## B2 VRu [Pm-3m], -1.2% uniaxial strain along [111]
mBEEF results
V/N: 13.2 Å3/atom
measured: unstrained VRu (Pm-3m): volume 13.50 Å³/atom (diffraction)

## tetragonal AsSbSc2 [P4/mmm, no. 123], P2/m ordered phase, 67% dissimilar pairs
r2SCAN results
V/N: 23.1 Å3/atom

## orthorhombic BeCuHgSe3 [Imm2, no. 44]
r2SCAN results
V/N: 21.8 Å3/atom

## monoclinic BaCF [C2/m, no. 12]
PET-MAD-S 1.6 (machine-learned potential) results
V/N: 21.5 Å3/atom

## rhombohedral AlClS [R3m, no. 160], +1.6% strain applied along the [11-20] axis
HSE06+D3 results
V/N: 24.1 Å3/atom

## monoclinic CdPb5Se8Sn2 [Cm, no. 8]
PET-OMat-S (machine-learned potential) results
V/N: 28.7 Å3/atom

## rhombohedral Ag4Pt [R-3m, no. 166]
MACE-MPA-0 (machine-learned potential) results
V/N: 17.2 Å3/atom

## trigonal C4CrMoSi2 [P3m1, no. 156]
PET-OMat-S (machine-learned potential) results
V/N: 11.2 Å3/atom

## orthorhombic CoNbNi [Cmcm, no. 63]
HSE06 results
V/N: 12.6 Å3/atom

## cubic AlCo7 [Fm-3m, no. 225], +1.5% (001) biaxial strain
PET-OMat-S (machine-learned potential) results
V/N: 11.2 Å3/atom

## monoclinic SSc4Zr [C2/c, no. 15], pressurized to 2 GPa
BEEF-vdW results
V/N: 22.2 Å3/atom

## orthorhombic CSi5 [C222, no. 21]
Tersoff (force field) results
V/N: 16.0 Å3/atom